Computed values

Crystal  Symmetry  System  Method  Remark  Result  measured
MoReS2Se2  P-6m2  -1.6% biaxial strain in the (0001) plane  PBE+D3(BJ)  -  out-of-plane strain ε_⊥ for the (0001) orientation 1.029 %  -
SrMn2SbBi  P3m1, no. 156  -  DFT-LDA  -  largest on-site spin moment 3.368 μ_B  -
In2Co3Ni3C2  P-4m2  -  GGA-PBEsol  -  E_f -0.08 eV atom⁻¹  -
barium strontium hafnium oxide (BaSr2Hf3O9)  Cmmm, no. 65  -  WC  doubtful  directionally averaged hole effective mass (harmonic mean) 1.204 m_0  -
NaVS2  C2/m  +1.5% biaxial strain in the (001) plane  GGA-PBEsol  -  maximum distance from S to its first-shell neighbors 2.437 Å; out-of-plane strain ε_⊥ for the (001) orientation -1.107 %  -
Co7Ru  Im-3m  -  GGA-PBEsol  -  crystal density 9.519 g/cm³; avg. NN distance r_NN 2.441 Å; length of lattice vector a 5.638 Å; avg. NN distance at the Co site (8 neighbors) 2.441 Å  -
GeSe  -  sheet  MS2  -  IP 4.31 eV  -
strontium titanium ruthenium oxide (Sr2TiRuO6)  P4/mmm, no. 123  -  vdW-DF-cx  -  average DOS within approximately ±0.2 eV of the Fermi level 0.367 states/eV per atom  -
lithium sodium indium selenide (LiNaIn2Se4)  I-4, no. 82  -  MACE-MPA-0+D3(BJ) (machine-learned potential)  -  G_VRH 10.04 GPa; VRH Young's modulus 27.47 GPa; elastic constant C11 43.67 GPa; elastic constant C12 26.66 GPa; elastic constant C13 32.45 GPa; elastic constant C33 41.71 GPa  -
strontium bismuth oxide (Sr4Bi2O)  I4/mmm, no. 139  -  DFT-LDA  -  elastic constant C33 85.93 GPa; elastic constant C44 22.69 GPa; Poisson's ratio (Voigt–Reuss–Hill average) 0.241; polycrystalline longitudinal sound velocity 3.752 km/s; isotropic aggregate V_S 2.191 km/s; Debye characteristic temperature from elastic data 233.9 K  -
scandium aluminum nitride (Sc5AlN6)  C2/m, no. 12  -1% uniaxial deformation along [100]  GGA-PBE  -  strain energy 1.436 meV per atom; uniaxial stress (tension positive) -3.985 GPa  -
ScGaAlInO6  R3, no. 146  -0.75% uniaxial deformation along [0001]  SevenNet-0+D3(BJ) (machine-learned potential)  -  lowest zone-center optical phonon frequency (negative if imaginary) 147.4 1/cm  -
LuCo2GeSi  I4mm, no. 107  -  GGA-PBE  -  average DOS within approximately ±0.2 eV of the Fermi level 0.569 states/eV per atom; G_VRH 82.48 GPa; VRH Young's modulus 207.3 GPa; elastic constant C11 230.6 GPa; elastic constant C12 92.53 GPa; elastic constant C13 99.84 GPa  -
Al4P2AsSb  Pmm2  -  r²SCAN  -  E_f -0.55 eV atom⁻¹  -
aluminum hafnium zirconium carbide (Al4HfZrC5)  R3m, no. 160  (0001) in-plane biaxial strain of -1.2%  rSCAN  -  average DOS within approximately ±0.4 eV of the Fermi level 0.139 states/eV per atom  -
Mn4CoNi5  P4/mmm  -  GGA-PBE  -  V/N 12.2 Å3/atom  -
NaBr2F  P4/mmm, no. 123  -  WC  -  directionally averaged hole effective mass (harmonic mean) 1.158 m_0  -
rhombohedral Sb  R-3m  +1% biaxial strain in the (0001) plane  GGA-PBE  -  V/N 32.7 Å3/atom  unstrained Sb (R-3m): volume = 30.21 Å³/atom (299 K, diffraction)
Ti2VPt  Fm-3m  -  PET-OMat-S (machine-learned potential)  -  lowest zone-center optical phonon frequency (negative if imaginary) 180.6 1/cm  -
HfOS (hafnium oxysulfide)  F-43m, no. 216  -  GGA-PBE  -  V/N 15.8 Å3/atom  -
scandium indium nitride (ScInN2)  R-3m, no. 166  -  GGA-PBEsol  -  directionally averaged hole effective mass (harmonic mean) 0.403 m_0; G_VRH 109.9 GPa; VRH Young's modulus 277.9 GPa; elastic constant C11 384.0 GPa; elastic constant C12 114.4 GPa  -
zinc iron iridium oxide (Zn2Fe2Ir2O9)  P-3c1, no. 165  -  PBE+U  -  magnetic moment 0.53 μB per atom  -
Ga3NAsSb  P3m1, no. 156  -  PET-MAD-S 1.6 (machine-learned potential)  -  elastic constant C11 71.84 GPa; elastic constant C12 83.03 GPa; elastic constant C13 45.32 GPa; elastic constant C33 156.1 GPa; elastic constant C44 32.04 GPa  -
In5PSb4  R3m, no. 160  -  GGA-PBE  -  E_f -0.11 eV atom⁻¹  -